Crystal, Space group, System, lab value, Method, Result
tetragonal Hf2SnPb3O9, P4/mmm, -, -, AM05, computed band gap Eg 2.42 eV
orthorhombic GeSi5, Imm2, -, -, GLLB-SC, orientationally averaged effective hole mass (harmonic average) 0.218 m_0
SeO2, Pmc21, -1% biaxial strain in the (001) plane, -, HSE06@PBE, computed Eg (direct) 5.392 eV
wurtzite SiGe, P63mc, -, -, GFN1-xTB (tight binding), vL (polycrystal) 5.916 km/s; polycrystalline transverse sound velocity 3.246 km/s; Debye temperature from elastic wave velocities 378.0 K
rhombohedral InTlS3, R3m, -1% (0001) biaxial strain, -, PBE+D3(BJ), lattice constant a 3.840 Å; c-axis length 26.14 Å; crystal density 6.198 g/cm³; mean nearest-neighbour distance 2.609 Å; distance from thallium to the closest atom in its first coordination shell 2.583 Å; first-shell Tl bond distance (max.) 2.910 Å
tetragonal Al2NiNb, I-4m2, +1.5% (001) biaxial strain, -, DFT (r2SCAN), cell volume per atom 14.7 Å^3/atom
NbBGe2, R3m, at 20 GPa, -, DFT-PBEsol, computed band gap Eg 0.00 eV
orthorhombic WCrN2, Pmm2, under uniaxial strain of -1% in the [010] direction, -, DFT (r2SCAN), cell volume per atom 9.1 Å^3/atom
L12 Pt3Ga, Pm-3m, -, "formation enthalpy -165 kJ/mol (powder, direct synthesis calorimetry at 1373 K)", MACE-MPA-0 (machine-learned potential), E_form -0.44 eV/atom
cubic ordered Ta0.5Nb0.5Co2, F-43m, ISPIN = 1, -, DFT-PBEsol, density of states within about 0.2 eV of the Fermi energy 1.526 states/eV per atom; energy difference ΔE relative to the calculation started from ferromagnetic (FM) order 0.57 meV per Co atom
SnGeSeTe, -, "freestanding sheet, εxx = +3%, other strain components zero, x ∥ shortest lattice vector", -, rev-vdW-DF2, mean nearest-neighbour distance 2.730 Å; vertical distance between the top and bottom atoms 8.650 Å; distance from germanium to the closest atom in its first coordination shell 2.539 Å; first-shell Ge bond distance (max.) 2.854 Å
rhombohedral Al2CoFeAs2, R-3m, -1% (11-20) biaxial strain, -, DFT-PBE, cell volume per atom 14.9 Å^3/atom